DFT results

r2SCAN gives Ti2TaIr (#40) a cell volume per atom of 16.1 Å³ per atom.

r2SCAN predicts that La2Cu3Al4Ge (#115) has a cell volume per atom of 19.0 Å³ per atom.

vdW-DF gives SiTe (#36) (relaxed from Cmc2_1) a cell volume per atom of 31.7 Å³ per atom.

r2SCAN predicts that Cu2GeS3 (#44) ((001) in-plane biaxial strain of +1%) has a cell volume per atom of 18.4 Å³ per atom.

PBEsol gives WCrPt2 (Cmmm) (remark: not the ground state) a cell volume per atom of 14.3 Å³ per atom.

r2SCAN predicts that Pd3NiSn2Sb6 (#148) ((10-10) in-plane biaxial strain of +1.5%) has a cell volume per atom of 22.9 Å³ per atom.

r2SCAN+D3(BJ) predicts that MgGeN2 (#166) has a cell volume per atom of 9.3 Å³ per atom.

PBEsol predicts that Hf3Zr3RuSb2 (#189) has a cell volume per atom of 20.8 Å³ per atom.

MACE-MPA-0 (machine-learned potential) gives Hf4MoWPb2 (P4/mmm) (remark: doubtful: it relaxed to a cell whose proportions differ from the given one's by over 8%) a cell volume per atom of 20.7 Å³ per atom.

PBEsol predicts that PbHgTe2 (C2) has a cell volume per atom of 30.1 Å³ per atom.

r2SCAN gives La2Pd2Au3 (#12) ((010) in-plane biaxial strain of +0.75%) a cell volume per atom of 21.8 Å³ per atom.

PBEsol predicts that TaWN2 (#44) has a cell volume per atom of 10.3 Å³ per atom.

PET-MAD-S 1.6+D3(BJ) (machine-learned potential) gives BaVAsO6 (#162) a cell volume per atom of 13.5 Å³ per atom.

r2SCAN predicts that Cs3MoO3H3 (#146) (+2% strain applied along the [1-100] axis) has a cell volume per atom of 20.6 Å³ per atom.

r2SCAN gives Pd ((111) in-plane biaxial strain of +0.75%) a cell volume per atom of 15.1 Å³ per atom. When unstrained Pd (Fm-3m) is measured, the volume is 14.71 Å³/atom (diffraction).

SevenNet-l3i5 (machine-learned potential) gives Ru2Al3 (#139) (-1.5% strain applied along the [100] axis) a cell volume per atom of 13.8 Å³ per atom.